First-principles data

1. Sc5As4Se in C2/m, Bi(As) center (site 2 of 2), 1 out of 12: optPBE-vdW density of states within about 0.4 eV of the Fermi level 0.260 states/eV per atom
2. Sr4RuMnO8 in Cmmm, S substituting for O (next to 1 Mn), 1 in 16: sX-LDA (remark: not the ground state) net spin moment of the cell 14 μB, largest spin moment on one atom 3.998 μB
3. CdGa2GeO6 in C2/c, (001) surface, 5.2 Å film: MACE-MPA-0+D3(BJ) (machine-learned potential) surface energy 1.0 J/m²
4. cadmium telluride (010) surface in Pbca, 18.4 Å thick: HISS+SOC calculated smallest direct gap 2.047 eV; vs measured: bulk CdTe (F-43m): band gap 1.44 eV
5. TaNbCrRu, film, in (110) orientation,, ~11 Å thick, outermost Cr replaced by Ti: HSE06 hybrid DFT calculated band gap 0.0 eV
6. BaSbAs in P3m1: DFT (PBEsol) (remark: without LO-TO splitting) highest zone-center phonon 112 cm⁻¹
7. SrMg2Pt (001) surface in Cmcm, 16.2 Å thick: r2SCAN meta-GGA mean distance to the nearest neighbour 2.830 Å, distance between the film's outermost nuclei 15.06 Å, shortest distance between two atoms 2.686 Å
8. ordered Cs0.5Rb0.5LaO2 in P-6m2, neutral V(O) center (site 1 of 2), pure-element reservoirs, 32-atom supercell: r2SCAN+D4 formation energy 6.9 eV